We ran DFT (PBEsol) on a nanosheet of platinum disulfide (PtS2) (with +2% equibiaxial strain applied in the sheet plane) and found that its a-axis lattice constant is 3.605 angstrom and its out-of-plane distance between the outermost atoms is 2.351 angstrom.

When Ag2CuSn (Pm) is calculated with DFT (PBEsol), the a-axis lattice constant is 5.045 angstrom, the cell length b is 4.582 angstrom, the unit-cell parameter c is 5.818 angstrom, the mass per unit volume is 9.832 g/cm³, the mean NN distance is 2.764 angstrom and the interaxial angle β in the conventional cell is 91.41 °.

When F_{O} (site 1 of 3) in ordered Ge0.25Si0.75O2 (Cmmm) (1 out of 16) is calculated with DFT (PBEsol), the a-axis lattice constant is 5.974 angstrom, the cell length b is 6.187 angstrom, the unit-cell parameter c is 5.589 angstrom, the mean dopant-site bond length (CN = 3) is 2.002 angstrom and the relative change in volume per atom is 3.406 %.

We ran DFT (PBEsol) on a sheet of SbGaSe2Te and found that its a-axis lattice constant is 3.912 angstrom, its mean NN distance is 2.747 angstrom, its out-of-plane distance between the outermost atoms is 6.566 angstrom and its average distance d_avg from Ga to the 6 nearest atoms is 2.683 angstrom.

When Au_{Cu} in L12 Cu3Pt (1 out of 24) is calculated with DFT (PBE), the a-axis lattice constant is 3.747 angstrom, the mean dopant-site bond length (CN = 12) is 2.704 angstrom and the relative change in volume per atom is 1.559 %.

We ran DFT (PBE) on Mo2CoNi (Pmmm) and found that its a-axis lattice constant is 2.641 angstrom, its cell length b is 3.745 angstrom, its unit-cell parameter c is 5.280 angstrom, its mass per unit volume is 9.843 g/cm³, its mean NN distance is 2.621 angstrom and its min. internuclear distance is 2.603 angstrom.

We ran DFT (PBE) on HfVH4 (R-3m) and found that its a-axis lattice constant is 3.187 angstrom, its unit-cell parameter c is 15.69 angstrom, its mass per unit volume is 8.431 g/cm³, its mean NN distance is 1.892 angstrom and its average distance d_avg from Hf to the 8 nearest atoms is 2.012 angstrom.

Experimentally, Sr2PdO3 (Immm) has a = 3.978, b = 3.531, c = 12.824 Å (orthorhombic Sr2CuO3 type, 295 K, powder XRD, on the paper's own axes) and a density of 6.06 g/cm³ (X-ray density, X-ray powder diffraction). We ran DFT (r2SCAN) on Sr2PdO3 (Immm) and found that its a-axis lattice constant is 3.539 angstrom, its cell length b is 4.005 angstrom, its unit-cell parameter c is 12.82 angstrom, its mass per unit volume is 6.022 g/cm³, its mean NN distance is 2.176 angstrom and its min. internuclear distance is 2.002 angstrom.